Computed values

crystal	space group	system	method	result	expt.
cubic RbH	Fm-3m	lattice parameters set to CsH values	DFT-PBE	calculated band gap 2.9 eV	unstrained RbH (Fm-3m): band gap 4.91 eV (powder, optical transmission)
theta-TaN	-	uniaxially strained by +2.25% along [1-100]	DFT-PBEsol	mean transverse strain -0.446 %	-
Ca3PbTe4	Pm-3m	-	DFT-PBEsol	transverse speed of sound in a polycrystal 2.101 km/s; elastic Debye temperature 218.8 K	-
AlTi2C MAX phase	-	under biaxial strain of -2% in the (0001) plane	DFT (LDA)	volume 13 Å³ per atom	-